Computed values

- hexagonal Li₃Sb [P6₃/mmc, no. 194], Pb substitutional on Li (Pb_{Li}) (9-fold site), 1-in-18 replacement: r²SCAN+rVV10 substitution energy 2.28 eV
- Ge6Si [C2/m], neutral Ge vacancy (site 5 of 6), 42-atom cell, Si-rich: PET-OMat-S (machine-learned potential) E_form 2.41 eV
- Sr4SeS3 [Pm-3m]: PET-OMat-S+D3(BJ) (machine-learned potential) bulk modulus B 51 GPa
- B2 AlCo [Pm3̄m, no. 221]: DFT-PBEsol volume 11.2 Å³ per atom
- ordered PbS₀.₅Se₀.₅ [Pmn2₁, no. 31], (100) surface plane, 8.6 Å thick layer: rSCAN electron affinity (EA) 3.46 eV
- BaBiClO₂ [Cmcm, no. 63], (100) surface plane, 8.7 Å thick layer: r²SCAN+D3(BJ) specific surface energy 1.09 J m-2
- ordered NiGe₀.₅Si₀.₅ [P2₁, no. 4]: PET-OMat-S (machine-learned potential) volume 12.3 Å³ per atom
- C₂SiZr [R3m, no. 160]: PET-OMAD-S (machine-learned potential) (remark: without LO-TO splitting) ω_max(Γ) 756 cm-1
- wurtzite ZnTe [P63mc]: DFT-PBE enthalpy of formation -0.46 eV/atom [observed: ZnTe (F-43m): formation enthalpy -119.2 kJ/mol (experimental value from handbooks)]
- Mo₄Nb₃ [C2/m, no. 12], (001) surface plane, 7.1 Å thick layer: DFT-PBE specific surface energy 2.91 J m-2
- CHfN₂Zr₂ [P3̄m1, no. 164], neutral Zr vacancy (V_{Zr}), 24-atom cell, μ_i = μ_i(pure element): DFT-r2SCAN (remark: doubtful: it includes the strain energy of another functional's geometry) E_form 4.43 eV
- MnPSe3 [R-3], sheet, 2 layers: RPBE (remark: not the ground state) net magnetic moment μ 0.93 μB per atom
- AgI₆Rb₂Sb [P4/mmm, no. 123]: rev-vdW-DF2 calculated E_gap 0.00 eV
- Si₂Zr [Cmcm, no. 63], (001) surface plane, 9.2 Å thick layer: DFT-r2SCAN electron work function 4.37 eV [observed: Si2Zr (Cmcm): work function 3.9 eV (approximate mid-value of reported values)]
- ZrTa2Si6 [C222]: PW91 DOS within ~0.4 eV of E_F 0.246 states/eV per atom
- Al₂As₂Cs₂O₇ [Imm2, no. 44]: DFT (LDA) (remark: doubtful: it includes the strain energy of another functional's geometry) enthalpy of formation -2.28 eV/atom